{"formula": "MgCu2O3", "sg": "Pmmn", "case": "Sb substituting for Mg, 1 in 8", "xc": "r2SCAN+SOC", "remark": "doubtful", "substitution energy E_sub [eV]": 3.9}
{"formula": "CdHgZnS3", "sg": "P1", "case": "Ga substituting for Zn, 1 in 4", "xc": "LDA", "remark": "doubtful: it includes the strain energy of another functional's geometry", "substitution energy E_sub [eV]": 0.7}
{"formula": "AsP", "sg": "P2/m", "case": "sheet, 1 layer", "xc": "rVV10", "calculated direct band gap [eV]": 1.869, "measured": "bulk AsP (alloy, Cmce): band gap = 0.23 eV (FTIR absorption)"}
{"formula": "La2Fe2P2N (110) surface", "sg": "C2/m", "case": "6.9 Å film", "xc": "GGA-PBEsol", "surface formation energy [J/m^2]": 1.5}
{"formula": "Mg2TiRh4In", "sg": "P4/mmm", "case": "V_In⁰, 32-atom cell", "xc": "BLYP", "D(E) averaged from about 0.4 eV below to about 0.4 eV above EF [states/eV per atom]": 0.411}
{"formula": "Ti2ZrMoSe8", "case": "S substituting for Se (next to 1 Mo and 2 Ti) in a sheet, 1 in 16", "xc": "PET-OMat-S (machine-learned potential)", "substitution energy E_sub [eV]": -0.3}
{"formula": "ScNiSi", "sg": "Imma", "xc": "r2SCAN+rVV10", "D(E) averaged from about 0.4 eV below to about 0.4 eV above EF [states/eV per atom]": 0.615}
{"formula": "Co3Ni (10-10) surface", "sg": "P6_3/mmc", "case": "8.5 Å film", "xc": "GGA-PBEsol", "average nearest-neighbor distance ⟨dNN⟩ [Å]": 2.392, "geometric slab thickness excluding atomic radii [Å]": 6.929, "shortest interatomic distance [Å]": 2.358}
{"formula": "Hf4C3 (10-11) surface", "sg": "R-3m", "case": "8.5 Å film", "xc": "N12", "D(E) averaged from about 0.2 eV below to about 0.2 eV above EF [states/eV per atom]": 0.672}
{"formula": "MgRuFeP2", "sg": "I-4m2", "case": "Pt_Ru, 1 in 5", "xc": "r²SCAN", "substitution energy E_sub [eV]": 0.5}
{"formula": "Zr4TaN4", "sg": "I4/m", "xc": "r²SCAN", "formation energy per atom [eV per atom]": -1.7}
{"formula": "CaCdPH", "sg": "P6_3mc", "case": "V_H⁰, 32-atom cell", "xc": "GGA-PBEsol", "remark": "doubtful: the moment doesn't fit the electron count, so bands are partly filled on this k-mesh", "total magnetic moment per cell [μ_B]": 0.889, "maximum site-projected spin moment [μ_B]": 0.092}